{"formula": "AlZnNO", "sg": "Pca2_1", "xc": "r2SCAN", "computed Eg [eV]": 2.76}
{"formula": "InTe", "sg": "I4/mcm", "xc": "WC", "computed Eg [eV]": 0.00, "experimental value": "band gap 0.4 eV (tetragonal TlSe-type, 77 K, scanning tunnelling spectroscopy)"}
{"formula": "PdV(110) slab", "sg": "P4/mmm", "case": "slab thickness = 7.5 Å", "xc": "SevenNet-l3i5 (machine-learned potential)", "surface energy σ [J/m2]": 1.95}
{"formula": "AlZnPS", "sg": "R3m", "case": "substitutional gallium impurity at the zinc site, 1/16 substitution", "xc": "LDA", "remark": "doubtful", "substitutional energy [eV]": 1.43}
{"formula": "ordered In0.4Ga0.6Sb", "sg": "F222", "case": "substitutional cadmium impurity at the gallium site (site 2 of 2), 1/9 substitution", "xc": "PBEsol+D3", "remark": "doubtful: it includes the strain energy of another functional's geometry", "substitutional energy [eV]": 0.71}
{"formula": "NiNb4P", "sg": "P4/mcc", "case": "neutral phosphorus-on-nickel antisite defect, supercell size: 24 atoms", "xc": "HISS", "D(E) averaged from about 0.4 eV below to about 0.4 eV above EF [states/eV per atom]": 0.539}
{"formula": "IrFe3", "sg": "Fm-3m", "case": "neutral iridium monovacancy, Ir-rich case, periodic cell with 32 atoms", "xc": "SevenNet-l3i5 (machine-learned potential)", "formation energy [eV]": 1.63}
{"formula": "Co3CuY2Ge4", "sg": "P-4m2", "xc": "LDA", "D(E) averaged from about 0.4 eV below to about 0.4 eV above EF [states/eV per atom]": 0.774, "largest atomic spin magnetic moment [μ_B]": 0.000}
{"formula": "Mo3S5Te", "case": "substitutional selenium impurity at the sulfur site (site 3 of 5) in a sheet, 1/15 substitution", "xc": "r2SCAN", "length of lattice vector a [Å]": 3.251, "lattice parameter b [Å]": 16.81, "out-of-plane distance between the outermost atoms [Å]": 3.693, "doped-site bond distance d_avg, averaged over the 3 nearest neighbours [Å]": 2.541, "change in the in-plane area per atom [%]": 0.412}
{"formula": "Li2Na2KRb3Te4", "sg": "Fmm2", "xc": "HSE06", "mixing energy relative to K2NaLiTe2 and Rb2NaLiTe2 in the P-4m2 structure [meV atom⁻¹]": 1.835}
{"formula": "Zn4PdPt(100) slab", "sg": "C2/m", "case": "slab thickness = 8.1 Å", "xc": "HSE06", "D(E) averaged from about 0.2 eV below to about 0.2 eV above EF [states/eV per atom]": 0.266}
{"formula": "IrRu", "sg": "P-6m2", "xc": "HSE06", "computed Eg [eV]": 0.00}
{"formula": "AlHgCsF6", "sg": "P312", "case": "neutral hydrogen at an interstitial site, supercell size: 27 atoms", "xc": "HSE06", "computed electronic gap between occupied and empty levels [eV]": 1.450, "total spin moment per cell [μ_B]": 1, "largest atomic spin magnetic moment [μ_B]": 0.507}
{"formula": "Ni2PdCo", "sg": "P-6m2", "xc": "BEEF-vdW", "total magnetic moment per atom [μB per atom]": 0.83}
{"formula": "NaCNS(110) slab", "sg": "Pnma", "case": "slab thickness = 9.6 Å", "xc": "r2SCAN+D3(BJ)", "VBM depth below vacuum [eV]": 5.39}
{"formula": "Rh5Hf4Sc", "sg": "P4/mmm", "xc": "PBEsol", "frequency of the lowest Γ-point optical mode (negative values denote imaginary frequencies) [cm-1]": 41.74}
{"formula": "Ta3As", "sg": "P1", "xc": "r2SCAN", "length of lattice vector a [Å]": 5.121, "lattice parameter b [Å]": 7.748, "cell length c [Å]": 7.748}
{"formula": "Ga5InTeSe5", "case": "two-dimensional structure", "xc": "r2SCAN+rVV10", "computed widest DOS gap near the Fermi level EF [eV]": 2.153, "computed electronic gap between occupied and empty levels [eV]": 2.153}
{"formula": "HfTaSi2C4", "sg": "P3m1", "xc": "PBEsol", "remark": "without LO-TO splitting", "maximum zone-center phonon frequency (no LO-TO splitting) [cm-1]": 807}
{"formula": "GaFe3Ta2", "sg": "P6_3/mmc", "xc": "HSEsol", "total magnetic moment per atom [μB per atom]": 0.97}
{"formula": "HgTe", "sg": "F-43m", "xc": "r2SCAN-L", "power reflection coefficient at 589 nm [%]": 38.03, "refractive index n (λ = 589 nm)": 3.014, "589 nm extinction coefficient": 1.829, "refractive index n (λ = 193 nm)": 1.301, "193 nm extinction coefficient": 2.080, "experimental value": "refractive index 3.7"}
{"formula": "ordered Hf0.5Zr0.5N", "sg": "Pmmn", "xc": "PBEsol", "D(E) averaged from about 0.2 eV below to about 0.2 eV above EF [states/eV per atom]": 0.267, "VRH shear modulus G [GPa]": 164.5, "Hill Young's modulus EH [GPa]": 410.5, "ν (Hill average)": 0.248, "polycrystalline longitudinal elastic wave velocity vl [km/s]": 6.786, "isotropic aggregate VS [km/s]": 3.929}
{"formula": "W2B3", "sg": "Imm2", "xc": "PET-OMAD-S (machine-learned potential)", "VRH shear modulus G [GPa]": 189.5, "Hill Young's modulus EH [GPa]": 472.1, "ν (Hill average)": 0.246, "polycrystalline longitudinal elastic wave velocity vl [km/s]": 6.389, "isotropic aggregate VS [km/s]": 3.710, "Debye temperature (elastic) [K]": 575.6}
{"formula": "LaCu2Zn2", "sg": "I4/mmm", "xc": "HSE06", "D(E) averaged from about 0.4 eV below to about 0.4 eV above EF [states/eV per atom]": 0.550}
{"formula": "ordered InP0.5As0.5", "sg": "P4/mmm", "xc": "r2SCAN", "length of lattice vector a [Å]": 3.956, "cell length c [Å]": 5.590, "density [g/cm3]": 6.369, "⟨dNN⟩ [Å]": 2.795, "shortest nearest-neighbor distance [Å]": 2.795}
{"formula": "VY2O5", "sg": "C2/c", "case": "substitutional antimony impurity at the vanadium site, 1/4 substitution", "xc": "PBEsol", "substitutional energy [eV]": 2.89}
{"formula": "SbSeO", "sg": "C2", "case": "two-dimensional structure, 4-layer slab", "xc": "rVV10", "cleavage energy [J/m2]": 0.54}
{"formula": "NbCsP2O8", "sg": "C2/m", "case": "neutral phosphorus interstitial, supercell size: 36 atoms", "xc": "LDA+U", "total spin moment per cell [μ_B]": 0.999, "largest atomic spin magnetic moment [μ_B]": 0.322}
{"formula": "Zn4MgS4Te(11-20) slab", "sg": "R3m", "case": "slab thickness = 5.9 Å", "xc": "HISS", "remark": "doubtful: it includes the strain energy of another functional's geometry", "surface energy σ [J/m2]": 0.43}
{"formula": "anticotunnite Li2O", "xc": "r2SCAN", "computed widest DOS gap near the Fermi level EF [eV]": 6.577, "computed electronic gap between occupied and empty levels [eV]": 6.577, "experimental value": "Li2O (Fm-3m): band gap 8.0 eV"}
{"formula": "W4Nb5", "sg": "I4/mmm", "case": "substitutional zirconium impurity at the niobium site (8-fold site), 1/15 substitution", "xc": "HSE06", "substitutional energy [eV]": 0.68}
{"formula": "La2SeSTe4", "case": "neutral selenium monovacancy in a sheet, supercell size: 32 atoms", "xc": "r2SCAN+SOC", "remark": "doubtful", "vacuum work function [eV]": 4.60}